Within r2SCAN, Sn$_{4}$PSe$_{3}$(100) in No. 139 (14.5-Å-thick slab) is found to have a DOS within ~0.2 eV of E$_{F}$ of 0.355 states/eV per atom. MgScAg$_{10}$ intermetallic in No. 44 was studied in SevenNet-l3i5 (machine-learned potential), where its G$_{Hill}$ equals 19.41 GPa, its VRH Young's modulus equals 54.07 GPa, its maximum zone-centre vibrational frequency of the computational cell equals 205.6 cm-1, its enthalpy of mixing ΔH$_{mix}$ from the P$\bar{6}$2m end members ScAg$_{5}$ and MgAg$_{5}$ equals 9.257 meV/atom, its Poisson's ratio (Voigt–Reuss–Hill average) equals 0.393 and its longitudinal sound velocity v$_{l}$ (polycrystalline) equals 3.567 km s⁻¹. Within r2SCAN, a P atom occupying a N lattice site (PN) in nickel carbodiimide in No. 63 (1 of 16 replaced) (remark: doubtful) is found to have a total spin moment m$_{s}$ of the cell of 0.000 μB. Within GAM, a (110) film of Ti2TaIr (about 9 Å thick, with Rh for the outermost Ir) is found to have a calculated electronic band gap of 0.00 eV. The (100) surface plane of SrAuBi$_{2}$ intermetallic in No. 129 (9.5-Å-thick slab) was studied in HSE06, where its calculated electronic band gap equals 0.00 eV. The (11-20) surface of Mg2Ti4CN in P-3m1 (6.1 Å film) was studied in HSE06, where its calculated electronic band gap equals 0.00 eV. Ta substituting for Nb (next to 8 Mo and 6 Nb) in Nb4Mo5 in P-3m1 (1 in 16) was studied in r2SCAN, where its substitutional energy equals -0.17 eV. La2Pd7PtAl6 in Pm was studied in PBEsol, where its formation enthalpy equals -0.89 eV per atom. Within SevenNet-0 (machine-learned potential), a P atom occupying a S lattice site (PS) (next to 1 Nb and 2 Ta) in TaNb$_{2}$WS$_{8}$ (tantalum niobium tungsten sulfide) in No. 25 (1 of 16 replaced) (remark: doubtful: it includes the strain energy of another functional's geometry) is found to have a substitutional energy of 0.80 eV. Within MACE-MPA-0 (machine-learned potential), the (010) surface plane of ScAgSnS$_{3}$ (scandium silver tin sulfide) in No. 63 (13.7-Å-thick slab) is found to have a surface energy per unit area of 0.11 J/m2. Zr8C5N in Immm was studied in PBEsol, where its V/N equals 14.4 A^3/atom. Within PBEsol, UFe8Al4 in I4/mmm (remark: doubtful) is found to have a lattice constant a of 8.378 Å and a c-axis length of 4.698 Å. Within r2SCAN, LuWO4 in P2/c is found to have a DOS within ~0.4 eV of E$_{F}$ of 0.384 states/eV per atom. The (100) surface plane of Au$_{5}$Cu$_{4}$Ga$_{2}$ intermetallic in No. 12 (8.5-Å-thick slab) was studied in HSE06, where its work function Φ equals 4.51 eV. The (100) surface of Ca2MgO3 in Immm (9.7 Å film) was studied in r²SCAN+D3(BJ), where its valence band maximum below the vacuum level equals 3.88 eV. Within M08-SO, a N atom occupying a S lattice site (NS) in Na$_{2}$CdSTe in No. 156 (N doping level: 25%) is found to have a calculated largest energy gap near the Fermi level of 3.481 eV, a calculated E$_{gap}$ (HOMO-LUMO) of 3.481 eV, a total spin moment m$_{s}$ of the cell of 1 μB and a maximum site-projected spin moment of 0.605 μB. The (110) surface plane of Cd$_{4}$SnS$_{5}$ (cadmium tin sulfide) in No. 139 (10.9-Å-thick slab) was studied in r2SCAN, where its E$_{vac}$ − E$_{CBM}$ equals 4.26 eV. Within PBEsol, the (001) surface plane of Pt$_{2}$Cu intermetallic in No. 63 (5.8-Å-thick slab) is found to have a DOS within ~0.2 eV of E$_{F}$ of 1.257 states/eV per atom. A neutral Mo antisite on the W site (MoW) in WMo$_{2}$C$_{3}$ (tungsten molybdenum carbide) in No. 189 (36-atom supercell) was studied in PBEsol, where its DOS within ~0.4 eV of E$_{F}$ equals 0.214 states/eV per atom. Within rev-vdW-DF2, a neutral Te vacancy (VTe) (site 3 of 5) in Zr$_{2}$Pd$_{3}$Te$_{10}$ (zirconium palladium telluride) in No. 2 (pure-element reservoirs, 30-atom supercell) (remark: doubtful: it includes the strain energy of another functional's geometry) is found to have an E$_{f}$ of 0.49 eV. Within HSE06, a neutral native Te interstitial (Te$_{i}$) in NaZr$_{2}$AsTe$_{2}$ in No. 166 (24-atom supercell) is found to have a DOS within ~0.4 eV of E$_{F}$ of 0.211 states/eV per atom. Ga$_{2}$Al$_{3}$AsSb$_{4}$(010) in No. 8 (6.4-Å-thick slab) was studied in r2SCAN, where its valence band maximum below the vacuum level equals 5.12 eV. A Ga atom occupying a Tl lattice site (GaTl) in AuTlS$_{2}$ (gold thallium sulfide) in No. 127 (1 of 8 replaced) was studied in optB88-vdW (remark: doubtful: it includes the strain energy of another functional's geometry), where its substitutional energy equals 0.51 eV. Within LAK, Al$_{7}$SiP$_{6}$As$_{2}$ in No. 44 (middle pair) (remark: doubtful: it includes the strain energy of another functional's geometry) is found to have a binding energy E$_{b}$ of the defect pair (negative for attraction) of -0.030 eV. The (100) surface of PtPd6Ag2 in C2/m (8.3 Å film) was studied in r2SCAN, where its work function Φ equals 4.67 eV. A sheet of AsP in P21/m (1 layer) was studied in HSE06+D3(BJ), where its calculated smallest direct gap equals 2.426 eV. As measured, bulk AsP (alloy, Cmce) has a band gap of 0.23 eV (FTIR absorption). Within PET-OMat-S (machine-learned potential), the (11$\bar{2}$0) surface plane of Rh$_{3}$NiAl$_{6}$ intermetallic in No. 156 (8.2-Å-thick slab) is found to have a surface energy per unit area of 1.53 J/m2. Al$_{2}$PAs(110) in No. 122 (5.9-Å-thick slab) was studied in HLE16, where its E$_{vac}$ − E$_{CBM}$ equals 5.63 eV. The (100) surface plane of CaPtCuGa$_{2}$ intermetallic in No. 119 (6.2-Å-thick slab) was studied in HSE06, where its calculated electronic band gap equals 0.00 eV. Within PBEsol, the (001) surface of LaAlGe2 in Cmcm (9.4 Å film) is found to have a work function Φ of 3.67 eV. Co substituting for Mo in A15 Mo3Al in Pm-3n (8.33% Co) was studied in TM, where its DOS within ~0.4 eV of E$_{F}$ equals 0.599 states/eV per atom. Within HSE06, a sheet of Ge2Si3C5 in Imm2 (2 layers) (remark: doubtful) is found to have a work function Φ of 4.65 eV.